DFT results

r2SCAN+rVV10 gives the interface between NiAl(110) and LaScO₃(001) (orthorhombic perovskite type) (remark: this method failed a lab check: a work of adhesion's change between two substrates) a work of separation (WoS) of 1.57 J m⁻², an adhesion energy Wad (capped at twice the metal's surface energy) of 1.57 J m⁻² and an angle of contact of 102 deg.
r2SCAN+rVV10 with HSE06 band edges predicts that W(110) on SrHfO3(001) (orthorhombic perovskite structure) has an n-type Schottky barrier of 1.63 eV.
r2SCAN+rVV10 predicts that cubic AlAs(110) deposited on rhombohedral CaGa₂As₂(112̄0) has a work of interfacial separation of 0.958 J m⁻², a shortest interatomic distance across the interface of 2.44 Å and a dipole potential step across the interface of 0.780 eV.
r2SCAN+rVV10 predicts that fcc Pd(110) deposited on hexagonal CaP(101̄0) has a shortest interatomic distance across the interface of 2.29 Å and a dipole potential step across the interface of 2.00 eV.
BEEF-vdW gives L21 Ni₂HfAl (compare: structure) an energy of formation ΔEf at the BEEF-vdW level of -0.633 eV atom⁻¹, a formation energy uncertainty from the BEEF-vdW ensemble of 0.040 eV atom⁻¹, an ensemble standard deviation of the energy relative to the lower-energy structure reported in its trial of 39 meV atom⁻¹ and an ensemble probability of being more stable than the lower-energy structure reported in its trial of 58 %. In the lab, it shows a formation enthalpy of -232.8 kJ/mol (high-temperature direct synthesis calorimetry).
r2SCAN+rVV10 gives L21 Co₂FeAl(111) deposited on fluorite-type PtIn₂(111) a work of interfacial separation of 2.65 J m⁻², a shortest interatomic distance across the interface of 2.49 Å and a contact potential difference Φ(Co₂FeAl) − Φ(PtIn₂) of -0.317 eV.
r2SCAN+rVV10 predicts that Pm-3m ScAl3(100) on P63mc BeO(11-20) has a shortest interatomic distance across the interface of 2.20 Å and a dipole potential step across the interface of 0.466 eV.
DFT (r2SCAN) predicts that the interface between CaTl and amorphous Al₂O₃ (remark: a learned potential made the glass; this method failed a lab check: effective work function on HfO₂) has an effective work function of the metal on the dielectric of 3.38 eV.
HSE06 with spin–orbit coupling gives the ZnTe/Mg₀.₆₂₅Zn₀.₃₇₅Te interface, coherently strained to (001)-oriented GaSb a conduction band lineup (Mg0.625Zn0.375Te measured from ZnTe) of 0.152 eV, a valence band lineup (ZnTe measured from Mg0.625Zn0.375Te) of 0.423 eV, a calculated energy gap of ZnTe of 1.96 eV and a calculated energy gap of Mg0.625Zn0.375Te of 2.53 eV.
r2SCAN+rVV10 predicts that fcc Al(111) deposited on orthorhombic FeAl₆(001) has a work of interfacial separation of 1.86 J m⁻², a shortest interatomic distance across the interface of 2.38 Å and a contact potential difference Φ(Al) − Φ(FeAl₆) of -0.372 eV.
r2SCAN+rVV10 predicts that cubic Gd₂O₃(110) deposited on orthorhombic GdAlO₃(001) has a work of interfacial separation of 2.06 J m⁻², a shortest interatomic distance across the interface of 2.19 Å and a dipole potential step across the interface of -2.26 eV.
r2SCAN+rVV10 gives orthorhombic Sr₂SnS₄(010) deposited on cuprite Cu₂O(110), fit 2 a work of interfacial separation of 1.21 J m⁻², a shortest interatomic distance across the interface of 2.10 Å and a dipole potential step across the interface of -0.529 eV.
r2SCAN+rVV10 gives R-3m SrSn2As2(0001) on P-3m1 Co2AlSi2(01-11) a work of interfacial separation of 1.12 J m⁻², a shortest interatomic distance across the interface of 2.46 Å and a contact potential difference Φ(SrSn₂As₂) − Φ(Co₂AlSi₂) of -0.938 eV.
r2SCAN+rVV10 gives orthorhombic ScAlN₂(010) [wurtzite (10-10)] deposited on cubic BP(100) a shortest interatomic distance across the interface of 1.44 Å and a dipole potential step across the interface of -4.00 eV.
r2SCAN+rVV10 gives I41/amd ScVO4(101) on Pm-3m SrTiO3(110) a work of interfacial separation of 1.19 J m⁻², a shortest interatomic distance across the interface of 1.99 Å and a dipole potential step across the interface of 0.112 eV.
r2SCAN+rVV10 predicts that a PtTeS/HfS₂ heterobilayer has an interlayer binding energy of 14.5 meV Å⁻², a d_interlayer of 3.26 Å and an interlayer dipole step of 0.0617 eV.
r2SCAN+rVV10 gives β-Mn-type Mo₃Al₂C(110) deposited on bcc Ta(110) a work of interfacial separation of 4.57 J m⁻², a shortest interatomic distance across the interface of 2.62 Å and a contact potential difference Φ(Mo₃Al₂C) − Φ(Ta) of -0.779 eV.
r2SCAN+rVV10 predicts that cubic ZrO₂(110) deposited on cubic GaAs(110) has a work of interfacial separation of 0.710 J m⁻², a shortest interatomic distance across the interface of 1.84 Å and a dipole potential step across the interface of -0.499 eV.
r2SCAN with HSE06 band edges predicts that WGe₂ in contact with Si(110) has an n-type Schottky barrier of 0.603 eV and a p-type Schottky barrier of 0.516 eV.
r2SCAN+rVV10 with HSE06 band edges gives cubic BaSnO₃(100) covered by cubic SrS(100) a valence band lineup (SrS measured from BaSnO₃) of 1.89 eV and a conduction band lineup (SrS measured from BaSnO₃) of 2.72 eV.
r2SCAN+rVV10 gives the (001) surface of Cu3GeTe4 in I-42m a surface energy per unit area of 0.55 J m⁻².
r2SCAN+rVV10 gives C2/m In2Ge2O7(110) on P21/c Mg3P2O8(011) a work of interfacial separation of 0.757 J m⁻², a shortest interatomic distance across the interface of 1.98 Å and a dipole potential step across the interface of -0.151 eV.
DFT (r2SCAN) gives ThSiO4 in P21/c a calculated density of 7.21 g/cm^3, an E_hull (compound itself excluded from the hull) of 13 meV atom⁻¹ and a cohesive energy per atom of 7.28 eV atom⁻¹. Measurements on it find a density of 7.1 g/cm³ (huttonite (monazite type), single crystal, natural mineral, specific gravity).
r2SCAN+rVV10 gives orthorhombic Nb₃B₄(001) deposited on orthorhombic TiSi(210), fit 2 a work of interfacial separation of 3.67 J m⁻², a shortest interatomic distance across the interface of 2.31 Å and a contact potential difference Φ(Nb₃B₄) − Φ(TiSi) of -0.557 eV.
r2SCAN+rVV10 gives Os(0001)/1L phosphorene (remark: the sheet didn't stay whole) a work per unit area to rigidly separate the interface of 3.40 J m⁻², an out-of-plane spacing between the 2D layer and the electrode of 2.02 Å, a work function Φ of the contact of 5.52 eV and a ΔE_vac on adding the sheet of -1.25 eV.
r2SCAN+rVV10 with HSE06 band edges gives hexagonal YCuO₂(112̄0) covered by rhombohedral LaCuO₂(011̄2) a valence band lineup (LaCuO₂ measured from YCuO₂) of -0.311 eV and a conduction band lineup (LaCuO₂ measured from YCuO₂) of -0.423 eV.
hybrid DFT (HSE06) gives Zn₃Se₂S in Cc a calculated band gap of 2.68 eV.
r2SCAN+rVV10 predicts that fcc Cu(100) deposited on orthorhombic MgTe₂O₅(001) (remark: this method failed a lab check: work of separation) has a work of interfacial separation of 0.504 J m⁻².
r2SCAN+rVV10 predicts that BaCaGeS4 in P21/m has a calculated density of 3.57 g/cm^3, an E_hull (compound itself excluded from the hull) of 11 meV atom⁻¹ and a cohesive energy per atom of 4.64 eV atom⁻¹.
r2SCAN+rVV10 gives Fm-3m K2Te(110) on Pnma Sb2Se3(100) a work of interfacial separation of 0.337 J m⁻², a shortest interatomic distance across the interface of 3.05 Å and a dipole potential step across the interface of -1.03 eV.
DFT (r2SCAN) gives the (112̄3) Ti₃N₂ surface in R3̄c a WF of 3.92 eV.
DFT (r2SCAN) gives HfTa3Si2 in Fmm2 a net spin moment of 0.00 Bohr magnetons per atom.